First-principles data

Q: What does r²SCAN+rVV10 give for HgSe (P42/mnm, tetragonal)?
A: The volume is 31 Å³/atom.
In the lab, HgSe (F-43m) shows a volume of 27.98 Å³/atom (diffraction).

Q: What does r²SCAN give for c-Hf3N4(100) (remark: may be polar)?
A: The surface energy per unit area is 2.1 J/m^2.

Q: What does r²SCAN0 give for rock-salt KF?
A: The calculated minimum direct energy gap is 9.49 eV, the crystallographic density D_x is 2.60 g/cm³ and the E_hull (compound itself excluded from the hull) is -636 meV per atom.
In the lab, it shows a band gap of 10.9 eV and a density of 2.48 g/cm³ (cubic, 298 K).

Q: What does r²SCAN give for Zn11Hf3 (Immm, orthorhombic)?
A: The net spin moment is 0.0 μB per atom.